compound, symmetry, lab value, functional, V/N [A^3/atom]
LuAgCd3Te5, P3m1, -, r2SCAN+rVV10, 33.0
BaPt2, P6/mmm, -, r2SCAN+rVV10, 25.4
BaCaPb, P4/nmm, -, r2SCAN, 39.8
MgTa2O6, P4_2/mnm, volume = 11.38 Å³/atom (diffraction), r2SCAN, 11.4
Ti2CCl2, P-3m1, -, r2SCAN+rVV10, 15.4
CuScCl4, I41/a, -, r2SCAN+D4, 20.2
TeOF2, P2_12_12_1, TeOF2 (P21): volume = 15.07 Å³/atom (diffraction), r2SCAN+rVV10, 14.6
Na4SnSb3, Pmm2, -, r2SCAN+rVV10, 26.0
Sr3Tl2Ge, Cmcm, -, PBE, 34.6
RbSe, P-62m, -, r2SCAN+rVV10, 38.1
CaCuScS3, Cmcm, -, r2SCAN, 18.9
YPTe, Pnma, -, r2SCAN, 24.9